Calculated properties

[r2SCAN] Au4GeSb3 (Pm-3m), neutral Au vacancy (next to 6 Sb), 32-atom cell, from the pure elements (remark: doubtful): formation energy = 0.4 eV
[BLYP] Sn2TiO4 (P42/mbc), P substituting for Sn, 1 in 8 (remark: doubtful: the cells may be in different spin or electronic states, so their differences needn't come from the stated change): net magnetic moment of the simulation cell (spin only) = 0.333 Bohr magnetons, maximum local spin moment = 0.145 Bohr magnetons
[LDA] CoPt (I41/amd, no. 141) (remark: doubtful: it includes the strain energy of another functional's geometry): ΔEf = 0.0 eV/atom; vs measured: CoPt (P4/mmm): formation enthalpy -25 kJ/mol, or -0.13 eV/atom (thermochemical compilation)
[r2SCAN] Sc3PdGe3 (C2/m, no. 12): ΔEf = -0.9 eV/atom
[HSE06] TiRuRhZn (F-43m, no. 216), (110)-oriented surface, thickness t = 4.3 Å (remark: doubtful: it includes the strain energy of another functional's geometry): surface energy per unit area = 2.2 J/m^2
[r2SCAN] Hf3S2SeTe3, neutral Se-on-Te antisite in a sheet, 36-atom cell: vertical height h between the lowest and highest atoms = 3.356 Å, avg. 1NN radial relaxation around the defect (+ outward, − inward) = -0.018 Å, maximum change in position of a host atom = 0.048 Å
[LDA] In3Te (Pnma, no. 62), (110)-oriented surface, thickness t = 8.8 Å: E_vac − EF = 4.1 eV
[PBEsol] TaMo4CN4 (P3m1), neutral N vacancy (site 3 of 4), 40-atom cell, from the pure elements: formation energy = 1.4 eV
[HSE06] ScHfCoZn (P4mm, no. 99), zirconium atom occupying a hafnium lattice site, with 25% zirconium (remark: doubtful): net magnetic moment of the simulation cell (spin only) = 4.393 Bohr magnetons, maximum local spin moment = 1.775 Bohr magnetons
[PBEsol] MoO3 (Pnna, no. 52), neutral interstitial lithium, Mo-rich limit, 32-atom supercell: formation energy = -2.5 eV
[HSE06+D3(BJ)] Hf2ZrSn2S10 (Cm, no. 8), two-dimensional structure, 2-layer: ionization energy = 7.2 eV
[r2SCAN+SOC] Pt4Sn (I4/m, no. 87) (remark: doubtful: it includes the strain energy of another functional's geometry): ΔEf = -0.2 eV/atom
[r2SCAN] HfPt7 (I4/mmm, no. 139), (100)-oriented surface, thickness t = 3.9 Å: surface energy per unit area = 2.2 J/m^2
[r2SCAN] VHfTaC3 (P3m1): density of electronic states g(E) within roughly 0.4 eV on either side of the Fermi level = 0.298 states/eV per atom
[r2SCAN] L12 TaRh3 (Pm-3m, no. 221): ΔEf = -0.6 eV/atom
[r2SCAN] GdNiAl4Ge2 (R-3m): density of electronic states g(E) within roughly 0.4 eV on either side of the Fermi level = 0.214 states/eV per atom, maximum local spin moment = 7.080 Bohr magnetons
[PBEsol] AgF (P63/mmc, no. 194), (10-10)-oriented surface, thickness t = 13.2 Å: E_vac − EF = 5.6 eV
[vdW-DF] MgRh2Ni (I-4m2, no. 119), (100)-oriented surface, thickness t = 7.5 Å: E_vac − EF = 4.1 eV
[HSE06] ilmenite-type CaSnO3, (11-20)-oriented surface, thickness t = 11.0 Å: computed Eg = 4.0 eV; vs measured: bulk CaSnO3 (R-3): band gap 4.4 eV (powder, optical absorption)
[LDA] BeZnSn2As4 (I-4, no. 82): computed minimum direct band gap = 0.266 eV
[TASK] Cs2Fe2TeI7 (P1, no. 1), two dopants in close proximity (remark: not the ground state): net magnetic moment of the simulation cell (spin only) = 20 Bohr magnetons, maximum local spin moment = 3.855 Bohr magnetons
[PBEsol] VMn2As (Fm-3m, no. 225), (110)-oriented surface, thickness t = 8.0 Å (remark: doubtful): surface energy per unit area = 2.2 J/m^2
[HSE06] Sr3Mg2 (P4/mbm), La substituting for Sr (14-fold site), 1 in 24: density of electronic states g(E) within roughly 0.4 eV on either side of the Fermi level = 0.881 states/eV per atom
[r2SCAN] Sc3GeS2 (P-3m1, no. 164), cobalt atom occupying a germanium lattice site, 1/4 substitution: a-axis lattice constant = 3.633 Å, c lattice constant = 9.527 Å, average nearest-neighbor distance at the 6-coordinate dopant site = 2.597 Å, change in cell volume per atom = -2.076 %
[WC] Ru4Rh (P-3m1, no. 164), (10-11)-oriented surface, thickness t = 9.3 Å (remark: doubtful: it includes the strain energy of another functional's geometry): surface energy per unit area = 3.4 J/m^2
[PBEsol] CaCd2SbBr3 (P4/mmm, no. 123): 589 nm reflectivity = 24.80 %, n at 589 nm = 2.702, extinction coefficient κ (λ = 589 nm) = 0.818, n at 193 nm = 1.486, extinction coefficient κ (λ = 193 nm) = 1.552
[r2SCAN+D3(BJ)] Al2Se2Te (I41md, no. 109): computed Eg = 2.9 eV
[AM05] Ti2PdSi2 (C2/m), neutral Pd-on-Ti antisite (site 1 of 2), 30-atom cell: density of electronic states g(E) within roughly 0.4 eV on either side of the Fermi level = 0.588 states/eV per atom
[r2SCAN] CmPd3 (Pm-3m, no. 221), neutral Cm vacancy, calculated in a cell of 32 atoms: spin polarization ratio near the Fermi energy = 0.12 %, net magnetic moment of the simulation cell (spin only) = 7.484 Bohr magnetons, maximum local spin moment = 6.766 Bohr magnetons
[PBEsol+DMFT] hexagonal MoSi2: largest lasting magnetic moment of any d shell in the paramagnetic regime = 0.000 Bohr magnetons, max. instantaneous d moment = 1.676 Bohr magnetons
[HSE06] AcBr2I (Cmcm, no. 63), (001)-oriented surface, thickness t = 9.5 Å: electron affinity (EA) = 3.1 eV
[r2SCAN+SOC] HfSe (P63/mmc): density of electronic states g(E) within roughly 0.4 eV on either side of the Fermi level = 0.318 states/eV per atom